Simulation summary

WMoS2Se2, nanosheet by r2SCAN → ionization potential 5.71 eV
cubic IrIn6Ge2O8 in Fm-3m, No. 225 by SCAN (remark: doubtful: it includes the strain energy of another functional's geometry) → formation enthalpy -1.45 eV/atom
wurtzite zinc monoxide in P6_3mc, No. 186, shear strain of +5.4% between the [1-100] and [0001] directions by PBE → theoretical direct band gap 0.676 eV [expt.: unstrained ZnO (wurtzite, P63mc): band gap = 3.37 eV (bulk)]
hexagonal In3PAs2 in P6_3mc, No. 186 by GFN1-xTB (tight binding) (remark: without LO-TO splitting) → highest optical phonon frequency at Γ 340 cm⁻¹
tetragonal ordered Ge0.5Sn0.5O in P4mm, No. 99, at 2 GPa by PET-OMat-S+D3(BJ) (machine-learned potential) → lowest zone-centre optic mode frequency (negative when imaginary) 111.4 cm⁻¹
tetragonal TlInI2 in P4/mmm, No. 123 by PBEsol → formation enthalpy -0.63 eV/atom
Janus SnSSe in P3m1, No. 156 by MACE-MPA-0 (machine-learned potential) (remark: doubtful: it includes the strain energy of another functional's geometry) → formation enthalpy -0.35 eV/atom
β-diantimony tritelluride by PBE+D3(BJ) → closest interatomic contact involving antimony 2.883 Å
orthorhombic Ba3SrZr2O8 in Amm2, No. 38, [001] axis strained uniaxially by -1.5% by r2SCAN → theoretical direct band gap 3.654 eV
RbBiO3 in Pm-3m by PW91 → lowest zone-centre optic mode frequency (negative when imaginary) 103.4 cm⁻¹
orthorhombic VW3 in Cmmm, No. 65, -0.5% (001) biaxial strain by PBEsol → distance from tungsten to the furthest atom in its first coordination sphere 3.152 Å, perpendicular strain ε⊥ along the (001) normal 0.461 %
orthorhombic lithium metatantalate in Pnma, No. 62 by PBE (remark: doubtful: it includes the strain energy of another functional's geometry) → formation enthalpy -2.60 eV/atom [expt.: LiTaO3 (hexagonal, R3c): formation enthalpy = -1419.2 kJ/mol (298 K)]
rutile-type calcium dibromide by GLLB-SC → electron effective mass m* 0.37 m0
α-alane (aluminum trihydride) by LDA (remark: doubtful) → harmonic mean of the directional hole effective masses 1.367 m0
rhombohedral Ag3CuI4 in R-3m, No. 166 by HSEsol → theoretical energy gap 1.50 eV
orthorhombic SnPbSi2O8 in Pmmm, No. 47 by PBEsol → harmonic mean of the directional hole effective masses 1.450 m0
monoclinic MoW3S6Se2 in Cm, No. 8, [001] axis strained uniaxially by -0.8% by PBE+D3(BJ) (remark: doubtful) → electron effective mass m* 0.52 m0
A7 elemental antimony, -2% (0001) biaxial strain by PBE → mean atomic volume 31.4 Å^3/atom [expt.: unstrained Sb (R-3m): volume = 29.99 Å³/atom (78 K, diffraction)]
Al2PAs in R3m, +1.5% biaxial strain in the (0001) plane by PBE → mean atomic volume 22.7 Å^3/atom
cubic CaPt2Cd in Fm-3m, No. 225 by AM05 (remark: doubtful) → N(E) within ~0.2 eV of EF 0.422 states/eV per atom
Al2S2Se in P-3m1 by HSE06 → theoretical direct band gap 1.372 eV
orthorhombic TiSi2O6 in C222, No. 21, at 3 GPa by PBE → theoretical energy gap 4.35 eV
orthorhombic Ca3In2As4 in Pnnm, No. 58, -3% (010) biaxial strain by PBEsol → average in-plane stress (tensile positive) -3.564 GPa
rhombohedral Ti2CN in R-3m, No. 166 by r2SCAN → N(E) within ~0.4 eV of EF 0.305 states/eV per atom, total energy with respect to the P-3m1-ordered phase -20.77 meV/atom